First-principles data

MnPbCa<sub>2</sub>O<sub>6</sub> (I4/m, No. 87) was studied in PBE, where its volume equals 12.7 Å³ per atom.
AlGa<sub>3</sub>O<sub>6</sub> (Cm, No. 8) (+2.4% uniaxial strain along [100]) was studied in PBEsol, where its longest distance from Ga to its first shell of neighbours equals 2.064 Å and its mean transverse strain equals -0.711 %.
Within optB88-vdW, HfTi<sub>3</sub>CN<sub>3</sub> (R3m, No. 160) (+2% biaxial strain in the (0001) plane, other dimensions held) is found to have a density of states within about 0.2 eV of the Fermi level of 0.378 states/eV per atom, an energy relative to the unstrained cell of 15.94 meV/atom and a mean in-plane stress, positive in tension of 11.93 GPa.
Within WC, HgZn<sub>5</sub>S<sub>6</sub> (P3m1, No. 156) (remark: doubtful: it includes the strain energy of another functional's geometry) is found to have a formation energy of -0.68 eV per atom.
Within SevenNet-0 (machine-learned potential), IrLaSi<sub>3</sub> (I4mm, No. 107) is found to have a formation energy of -0.86 eV per atom.
PtPdGeSi (Pm, No. 6) was studied in PBEsol, where its density of states within about 0.2 eV of the Fermi level equals 0.275 states/eV per atom.
Within PBEsol, InSe (P6<sub>3</sub>mc, No. 186) is found to have a density of states within about 0.2 eV of the Fermi level of 0.400 states/eV per atom and an energy relative to the I4/mcm structure of 136.4 meV/atom.
YNaGe<sub>2</sub>O<sub>6</sub> (P4/mmm, No. 123) (at 8 GPa) was studied in PBEsol, where its lattice constant a equals 3.677 Å, its lattice constant c equals 7.450 Å, its density equals 5.821 g/cm³, its mean distance to the nearest neighbour equals 1.985 Å, its shortest distance from Na to its first shell of neighbours equals 2.600 Å and its longest distance from Na to its first shell of neighbours equals 2.762 Å.
Measurements on SnNi3 (LT, P63/mmc) find a formation enthalpy of -93.8 kJ/mol (298 K). D03 SnNi<sub>3</sub> was studied in LAK (remark: doubtful: it includes the strain energy of another functional's geometry), where its formation energy equals 0.03 eV per atom.
Experimentally, SiO2 (amorphous, fused silica) has a band gap of 9.0 eV (298 K). alpha-cristobalite SiO2 (P41212) was studied in PBE0, where its calculated band gap equals 8.14 eV.
InGa2P3 (P63mc) was studied in PET-OMat-S+D3(BJ) (machine-learned potential), where its volume equals 22.0 Å³ per atom.
GeSi<sub>2</sub>N<sub>4</sub> (Pm, No. 6) (+1.6% biaxial strain in the (001) plane) was studied in PBE, where its volume equals 11.5 Å³ per atom.
Within WC, AlInO<sub>3</sub> (Pm-3m, No. 221) (on the lattice of YAlO3) is found to have a density of states within about 0.2 eV of the Fermi level of 0.235 states/eV per atom.
Within SCAN, ZnCdMg<sub>2</sub>O<sub>4</sub> (P3m1, No. 156) (P3m1 order with 30% unlike pairs) (remark: doubtful: it includes the strain energy of another functional's geometry) is found to have a formation energy of -2.15 eV per atom.
Experimentally, SbSI (Pnma) has a volume of 29.49 Å³/atom (diffraction). Within PBE+D3(BJ), SbSI (Pnma, No. 62) (started as Pnma) is found to have a volume of 28.8 Å³ per atom.
Within PBE+U, MnLi<sub>2</sub>P<sub>2</sub>O<sub>7</sub> (C2/c, No. 15) is found to have a largest spin moment on one atom of 4.620 μB.